When unstrained MgCu2SiSe4 (Pmn21) is measured, the volume is 21.98 Å³/atom (293 K, diffraction). When MgCu2SiSe4 (Pmn21) (+2.4% uniaxial strain along [010]) is calculated with DFT (r2SCAN), the volume per atom is 22.2 Å³ per atom.